DFT results

double perovskite NbAlSr2O6 by PBE → volume 12.1 Å³ per atom
ZnB12O24H10 [#14] by LDA (remark: it relaxed far from the starting structure) → volume 8.4 Å³ per atom; vs experimental value: volume 8.94 Å³/atom (296 K, diffraction)
defect chalcopyrite In2ZnTe4 by optB86b-vdW → volume 33.7 Å³ per atom
Heusler MnRh2Ge by PBE → volume 13.9 Å³ per atom